Computed values

When KBiO$_{2}$ (C2/c, #15) is calculated with HSE06 hybrid DFT, the theoretical E$_{gap}$ is 2.72 eV.

When Cs$_{2}$CrF$_{6}$ (I4/mmm, #139) is calculated with r2SCAN meta-GGA, the theoretical E$_{gap}$ is 0.82 eV.

We ran HSE06 hybrid DFT on K$_{2}$PbIn$_{2}$O$_{6}$ (Cmcm, #63) and found that its theoretical E$_{gap}$ is 3.12 eV.

We ran HSE06 hybrid DFT on BaLaF$_{5}$ (P4/nmm, #129) and found that its theoretical E$_{gap}$ is 8.56 eV.

We ran HSE06 hybrid DFT on BaY$_{2}$Si$_{2}$O$_{7}$F$_{2}$ (P$\bar{1}$, #2) and found that its theoretical E$_{gap}$ is 6.93 eV.

We ran r2SCAN meta-GGA on Sr$_{2}$P$_{2}$Se$_{6}$ (P2$_{1}$/c, #14) and found that its theoretical E$_{gap}$ is 2.61 eV.

We ran HSE06 hybrid DFT on BiGaSe$_{3}$ (P2$_{1}$/m, #11) and found that its theoretical E$_{gap}$ is 0.98 eV.

We ran HSE06 hybrid DFT on ordered Sn$_{0.5}$Ge$_{0.5}$S$_{2}$ (I$\bar{4}$, #82) and found that its theoretical E$_{gap}$ is 3.23 eV.

When ordered MgTe$_{0.2}$Se$_{0.8}$ (I$\bar{4}$m2, #119) is calculated with HSEsol, the theoretical E$_{gap}$ is 2.72 eV.

We ran HSE06 hybrid DFT on sodium chloride and found that its theoretical E$_{gap}$ is 6.55 eV. As measured, it has a band gap of 8.5 eV.

When BiGeTe$_{3}$ (R$\bar{3}$, #148) is calculated with HSE06 hybrid DFT, the theoretical E$_{gap}$ is 0.61 eV.

We ran r2SCAN meta-GGA on Ba$_{2}$MgMoO$_{6}$ (Fm$\bar{3}$m, #225) and found that its theoretical E$_{gap}$ is 2.50 eV. In the lab, it shows a band gap of 2.7 eV (powder, diffuse reflectance).

When phosphoryl dibromide fluoride (P2$_{1}$/c, #14) is calculated with G0W0 with spin-orbit coupling, the theoretical E$_{gap}$ is 7.58 eV.

When Th3P4-type Th$_{3}$As$_{4}$ is calculated with HSE06 hybrid DFT, the theoretical E$_{gap}$ is 0.61 eV. Measurements on it find a band gap of 0.43 eV (experimental value quoted from the Gmelin handbook).

When triclinic CaGe$_{2}$O$_{5}$ is calculated with HSE06 hybrid DFT, the theoretical E$_{gap}$ is 4.62 eV.

We ran r2SCAN meta-GGA on Y$_{2}$MgSe$_{4}$ (Fd$\bar{3}$m, #227) and found that its theoretical E$_{gap}$ is 1.81 eV.